Formula & Space group & System & experiment & Theory & Remark & MLIP-BTE κl ∥ b at 300 K [W/m-K] & κL,c(300 K) from MLIP + phonon BTE [W/m-K] \\
\hline
MnMgTe2 & P-4m2 & temperature: 300 & - & Boltzmann equation in PET-OMat, on a structure that the potential relaxed and DFT didn't & without scattering by spins & 10.56 & 10.35 \\
Pd5MnS & P4/mmm & temperature: 300 & - & Boltzmann equation in PET-OMat, on a structure that the potential relaxed and DFT didn't & without scattering by electrons or spins; metallic, and in good metals electrons carry most of the heat; the lattice part leaves out scattering by electrons, so may be too high & 3.00 & 1.27 \\
VAlO3 & R-3 & temperature: 300 & - & Boltzmann equation in PET-OMat, on a structure that the potential relaxed and DFT didn't & without scattering by spins & 16.12 & 19.18 \\
Co10Ge3O16 & R-3m & temperature: 300 & - & Boltzmann equation in PET-OMat, on a structure that the potential relaxed and DFT didn't & without scattering by spins & 7.66 & 8.50 \\
Nb6Cu11O26 & P-1 & temperature: 300 & - & Boltzmann equation in PET-OMat, on a structure that the potential relaxed and DFT didn't & without scattering by spins & 1.20 & 2.09 \\
CuGeAsTe & Pca21 & temperature: 300 & - & Boltzmann equation in PET-MAD, on a structure that the potential relaxed and DFT didn't & without scattering by electrons & 5.86 & 6.88 \\
Sn5Te6 & C2/m & temperature: 300 & - & Boltzmann equation in PET-MAD, on a structure that the potential relaxed and DFT didn't & without scattering by electrons; metallic, and in good metals electrons carry most of the heat; the lattice part leaves out scattering by electrons, so may be too high & 1.08 & 1.41 \\
Gd2NaSe3 & C2/m & temperature: 300 & - & Boltzmann equation in PET-OMat, on a structure that the potential relaxed and DFT didn't & without scattering by electrons or spins; metallic, and in good metals electrons carry most of the heat; the lattice part leaves out scattering by electrons, so may be too high & 4.82 & 4.71 \\
delafossite FeCuO2 & - & temperature: 300 & thermal conductivity 6 W/(m K) (304 K) & Boltzmann equation in PET-OMat, on a structure that the potential relaxed and DFT didn't & without scattering by spins & 12.15 & 26.83 \\